Computed values

Heusler SnCo2Mn, under uniaxial strain of +1.5% in the [110] direction by r²SCAN+rVV10 => mean atomic volume 13.1 Å³ per atom; vs experimental value: unstrained SnCo2Mn (Fm-3m): volume 13.57 Å³/atom (diffraction)
intermetallic TiCrNiAl (#216), under uniaxial strain of -1.2% in the [001] direction by AM05 => mean atomic volume 12.7 Å³ per atom
intermetallic InMgBi (#216), 3 GPa by DFT-HSE06 => mean atomic volume 28.9 Å³ per atom
Ca4TeSBr2 (#10) by DFT-PBEsol => mean atomic volume 26.3 Å³ per atom
SrBi2ZrO6 (R3), at 8 GPa by AM05 => mean atomic volume 14.4 Å³ per atom
cesium copper carbide (CsCuC2) (#123) by MACE-MPA-0 (machine-learned potential) => mean atomic volume 28.0 Å³ per atom
tellurium dioxide (#43) by PET-OMat-S+D3(BJ) (machine-learned potential) (remark: doubtful: it relaxed to a cell whose proportions differ from the given one's by over 8%) => mean atomic volume 15.4 Å³ per atom; vs experimental value: TeO2 (P41212): volume 14.66 Å³/atom (diffraction)
Dy2CN2O2 (#164) by DFT-PBEsol => mean atomic volume 13.7 Å³ per atom